First-principles data

Li$_{2}$TlAsS$_{4}$ in #121, (100) in-plane biaxial strain of +1.5%
functional: HSE06+BSE
binding energy of the lowest direct exciton: 0.372 eV

MnTcF$_{6}$ in #225, opposite spins on successive (001) layers
functional: HSE06+BSE
binding energy of the lowest direct exciton: 2.051 eV

SnO$_{2}$ in #122
functional: HSE06+BSE
binding energy of the lowest direct exciton: 1.154 eV
energy of the lowest bright exciton: 3.028 eV
refractive index at 589 nm with excitons: 1.884
expt.: SnO2 (P42/mnm): exciton binding = 0.03 eV (from the exciton spectra); SnO2 (tetragonal, P42/mnm): refractive index = 1.997 (293 K)

Cs$_{2}$AlGaC$_{4}$O$_{12}$ in #2
functional: G0W0+BSE
binding energy of the lowest direct exciton: 2.198 eV
refractive index at 589 nm with excitons: 1.644

KScS$_{2}$ in #194
functional: HSE06+BSE
binding energy of the lowest direct exciton: 0.586 eV
energy of the lowest bright exciton: 3.049 eV
refractive index at 589 nm with excitons: 2.633

HgB$_{2}$C$_{8}$N$_{8}$ in #164
functional: HSE06+BSE
binding energy of the lowest direct exciton: 1.952 eV
energy of the lowest bright exciton: 5.621 eV
refractive index at 589 nm with excitons: 1.636

C$_{3}$H$_{6}$MoN$_{2}$O$_{6}$ in #11, P = 4.5 GPa
functional: G0W0+BSE
binding energy of the lowest direct exciton: 2.043 eV
energy of the lowest bright exciton: 2.910 eV
refractive index at 589 nm with excitons: 1.849

urea phase I (CH$_{4}$N$_{2}$O), P = 2 GPa
functional: HSE06+BSE
binding energy of the lowest direct exciton: 2.246 eV
energy of the lowest bright exciton: 5.661 eV
refractive index at 589 nm with excitons: 1.695
expt.: CH4N2O (P-421m) at ambient pressure: refractive index = 1.603 (at 589 nm, along c, mineralogical optical data)

β-tridymite SiO$_{2}$, [1$\bar{1}$00], [0001] shear strain component = +3.6%
functional: HSE06+BSE
binding energy of the lowest direct exciton: 1.378 eV
refractive index at 589 nm with excitons: 1.496
expt.: unstrained SiO2 (tridymite, P63/mmc): refractive index = 1.47 (high-temperature polymorph); unstrained SiO2 (α-quartz, P3121): exciton binding energy = 0.6 eV (single crystal, approximate, absorption edge minus first exciton peak)

Si$_{2}$H$_{2}$Cl$_{4}$ in #14, P = 4 GPa
functional: HSE06+BSE
binding energy of the lowest direct exciton: 1.200 eV
energy of the lowest bright exciton: 4.410 eV
refractive index at 589 nm with excitons: 2.001

Mg2SiO4 in P-3m1, -2.25% uniaxial strain along [1-100], other dimensions held
functional: HSE06+BSE
binding energy of the lowest direct exciton: 0.774 eV
reflectance at 589 nm: 7.143 %
refractive index at 589 nm: 1.730
expt.: unstrained Mg2SiO4 (forsterite): refractive index = 1.65 (at 589 nm, mean of principal indices)

Cs$_{2}$KHS$_{2}$O$_{8}$ in #12
functional: G0W0+BSE
binding energy of the lowest direct exciton: 1.436 eV
refractive index at 589 nm with excitons: 1.547